Computed values

At the a search for surface states (r²SCAN) level, Sr4GeSi3O8(OH)8 (P2) (face: (1 0 0)) shows a calculated combined extension of occupied and unoccupied surface states into the gap of 0.40 eV, a calculated in-gap extent of occupied surface states above the bulk VBM of 0.35 eV and a calculated extent of unoccupied surface states into the band gap of 0.05 eV.
According to r²SCAN, Al3Cu2Ni (P-3m1) has a shear modulus of 68 GPa and a Young's modulus of 176 GPa.
According to PBEsol ΔSCF, scaled to measurement, LuKO2 (R-3m) has an est. first 4f-to-5d transition energy of Ce(III) in absorption of 2.38 eV.
According to r²SCAN, CoSc2As (Pmmn) has a net magnetization of 0.00 μB/atom.
According to r²SCAN+rVV10, Bi6ThTcO32N8 (Cm) (remark: the magnetic order is undecided) has a net magnetization of 0.10 μB/atom.
At the HSE06+D3 level, MnGeSb2 (I-42d) (remark: the magnetic order is undecided) shows a largest atom-resolved magnetic moment of 4.38 μ_B and a volume magnetization μ0M of 0.00 T.
At the r²SCAN level, Al4Ge3O12 (I222) shows an enthalpy of formation of -2.56 eV atom⁻¹.
At the r²SCAN level, a V2Ti3As3(0001) slab (P63/mcm) shows a non-dissociative NH3 adsorption energy with the r2SCAN functional of -0.98 eV.
According to r²SCAN+rVV10, Cd3Se2S (Cc) has an enthalpy of formation of -0.74 eV atom⁻¹.
According to r²SCAN, Pd2Mo (P2/m) has an enthalpy of formation of -0.02 eV atom⁻¹.
According to r²SCAN, CuCr2B2 (I-4m2) has a ρ of 6.89 g cm⁻³, a signed distance to the hull of all other phases (positive above) of 73 meV/atom, a crystal binding energy relative to isolated atoms of 4.92 eV atom⁻¹ and a DOS at EF of 0.29 per eV per atom.
According to r²SCAN, Pt7Hf6ScGe7 (Imm2) has a net magnetization of 0.00 μB/atom.